MgCo₆Ge₃Si₃ in #187, (0001)-plane biaxial strain: -2.4% / PBE / atomic volume: 12.1 A^3/atom
zinc-blende InP in F-43m, -0.5% uniaxial strain along [110] / SevenNet-0+D3(BJ) (machine-learned potential) / atomic volume: 25.5 A^3/atom; vs lab value: unstrained InP (F-43m): volume = 25.41 Å³/atom (diffraction)
HfSnS2Se2 in P3m1 / optB88-vdW / atomic volume: 24.9 A^3/atom
magnesium silicon nitride (MgSiN₂) in #46 / PBE / atomic volume: 12.0 A^3/atom
GeSiO4 in P321, -2% biaxial strain in the (0001) plane / PET-OMat-S (machine-learned potential) / atomic volume: 16.6 A^3/atom
Y₂ScInN₄ in #10, (001)-plane biaxial strain: -2.4% / PET-OMat-S (machine-learned potential) / atomic volume: 13.0 A^3/atom
ordered W₀.₅Mo₀.₅O₃ in #74, external pressure of 4 GPa / optB88-vdW / atomic volume: 13.8 A^3/atom
Li₂PbMgP₂O₈ in #147, -1.6% [11-20] uniaxial strain / CHGNet 0.3.0 (machine-learned potential) / atomic volume: 11.2 A^3/atom